Calculated properties

Experimentally, SnS2 (P63mc) has a band gap of 2.22 eV (4-layer polytype, optical absorption). Within GW (G0W0 from PBE), 4H-tin disulfide is found to have a computed band gap Eg of 1.93 eV. tetragonal InAl2As3 in I-4m2 was studied in GW (G0W0 from PBEsol), where its computed band gap Eg equals 1.81 eV. trigonal Mg4SeTe3 in P3m1 was studied in HSEsol, where its computed band gap Eg equals 2.66 eV. A two-dimensional crystal of NiClI was studied in DFT-PBE (remark: doubtful: so small a gap may close between the k-points), where its computed band gap Eg equals 0.07 eV. cubic vanadium disulfide in Pa-3 (-2% biaxial strain in the (001) plane) was studied in DFT-PBEsol, where its computed band gap Eg equals 0.00 eV. cubic CeOS in F-43m was studied in hybrid DFT (HSE06), where its computed band gap Eg equals 2.33 eV. In experiments on ZnAl2Se4 (I-4), the band gap is 3.52 eV (13 K, optical energy gap). Within DFT-PBE, ZnAl2Se4 in Fmm2 is found to have a computed band gap Eg of 1.95 eV. Within DFT (LDA), Ga6P5As in P3m1 is found to have a computed band gap Eg of 1.25 eV.